Calculated properties

Compound	Symmetry	System	Method	Remark	Formation enthalpy [eV per atom]	experiment
monoclinic SbVS$_4$	C2/m, No. 12	-	r²SCAN+D3(BJ)	-	-0.7	-
tetragonal Zn$_7$Al	I4/mmm, No. 139	-	HSE06 hybrid DFT	doubtful: it includes the strain energy of another functional's geometry	0.0	-
cubic Rb$_2$PdF$_6$	Fm$\bar{3}$m, No. 225	-	BEEF-vdW	doubtful: it includes the strain energy of another functional's geometry	-2.2	-
orthorhombic CrF$_5$	Pbcm, No. 57	-	rVV10	-	-2.3	formation enthalpy -1244 kJ/mol (give or take 0.021, at 298 K, from gas-phase and heterogeneous equilibria)
orthorhombic Au$_4$Si	C222$_1$, No. 20	-	r²SCAN+SOC	doubtful: it includes the strain energy of another functional's geometry	0.0	-
hexagonal ZrCoZn	P$\bar{6}$2m, No. 189	-	GGA-PBEsol	-	-0.3	-
orthorhombic BaSrIr$_2$	Pmc2$_1$, No. 26	-	PET-OMat-S (machine-learned potential)	-	-0.2	-
In2TeSe	P-3m1	sheet, 1 layer	DFT-LDA	-	-0.3	-
monoclinic Pt$_5$P$_2$	C2/c, No. 15	-	HSE06 hybrid DFT	doubtful: it includes the strain energy of another functional's geometry	-0.5	-
CuCN2	Cmcm	sheet, 1 layer	r²SCAN+D3(BJ)	doubtful	0.4	-
tetragonal SrCaMg$_8$Ge$_6$	I4/mmm, No. 139	-	vdW-DF3-opt1	doubtful: it includes the strain energy of another functional's geometry	-0.4	-
rhombohedral Y$_5$Sc$_3$P$_8$	R$\bar{3}$m, No. 166	-	optPBE-vdW	-	-1.6	-